Mo3Sb [P4/nmm], (001) surface | DFT-r2SCAN | surface energy 0.12 J m⁻²
TiPd8 (211) surface [I4/mmm] | DFT-r2SCAN | E_vac − EF 4.65 eV
β-molybdenum(IV) telluride | r2SCAN+rVV10 | V/N 26.1 Å³ per atom [lab value: MoTe2 (P63/mmc): volume = 24.96 Å³/atom (diffraction)]
MoGaAl [Amm2] | DFT-r2SCAN | calculated energy band gap 0.00 eV
Ca4SbSe3 [Immm] | r2SCAN+rVV10 | volumetric mass density 3.94 g/cm³ | energy above the convex hull of competing phases 100 meV atom⁻¹ | E_coh 4.39 eV per atom
Sc8ThSi2S9 [C2/m] | DFT-r2SCAN | volumetric mass density 3.68 g/cm³ | energy above the convex hull of competing phases 69 meV atom⁻¹ | E_coh 5.59 eV per atom | DOS at the Fermi level 0.26 per eV per atom
GeAs2O7 (110) surface [P-1] | band alignment in G0W0 (on r2SCAN's bands) | IP (G0W0) 11.51 eV | G0W0 electron affinity of the most stable surface 5.56 eV
InSb31O48 [P1] | r2SCANh | V/N 17.1 Å³ per atom
Ti16Ge8O47Se [P1] | DFT-HSE06 | formation enthalpy -2.62 eV per atom
Ho2PtGe6 [Cmce] | DFT-r2SCAN | bulk modulus B0 103 GPa
BaAg2SiTe4 [I-42m] | r2SCAN+rVV10 | formation enthalpy -0.61 eV per atom
AgAlF6 [R-3] | r2SCAN+rVV10 | calculated energy band gap 1.36 eV
W6GeSi [Pmma] | DFT-r2SCAN | magnetic moment per atom 0.00 Bohr magnetons per atom
PtSbP [P213], (100) surface | DFT-r2SCAN | surface energy 1.07 J m⁻²
CaPd9Hg2 (118) surface [I4/mmm] | DFT-r2SCAN | surface energy 1.25 J m⁻²
La2CuAlO6 [P21/c], (120) surface | DFT-r2SCAN | surface energy 1.47 J m⁻²
Sc5Al3 [P6_3/mcm] | DFT-PBEsol | volumetric mass density 2.98 g/cm³ | energy above the convex hull of competing phases 80 meV atom⁻¹ | DOS at the Fermi level 1.51 per eV per atom
rock-salt lanthanum monoantimonide (100) surface | r2SCAN+rVV10 | E_vac − EF 3.91 eV
Ti3H [R3m] | DFT-r2SCAN | magnetic moment per atom 0.00 Bohr magnetons per atom
thallous tungstate (001) surface [C2] | r2SCAN+rVV10 | surface energy 0.25 J m⁻²
RbCu2VSeS3 [Ama2] | DFT-HSE06 | calculated minimum direct band gap 2.12 eV | bandgap calculated with spin–orbit coupling (SOC) 2.00 eV
Ni4Pd2In2N (111) surface [P4/mmm], without spin polarization | DFT-r2SCAN | surface energy 1.50 J m⁻²
AlRhO3 [R-3] | DFT-r2SCAN | V/N 9.6 Å³ per atom
yttrium zirconate pyrochlore | DFT-PBEsol | volumetric mass density 5.53 g/cm³ | energy above the convex hull of competing phases 63 meV atom⁻¹